Computed values

Q: What does HSE give for monoclinic Y3LaSi4 (Pm) (Amm2 order with 39% unlike pairs)?
A: The calculated bandgap energy is 0.00 eV.

Task: estimate the GGA-PBEsol result for tetragonal CuGd2O4 (I4/mmm) (-1.6% uniaxial strain along [100]).
Answer: calculated bandgap energy 0.00 eV
In experiments on unstrained CuGd2O4 (I4/mmm), the band gap is 1.41 eV (powder, diffuse reflectance).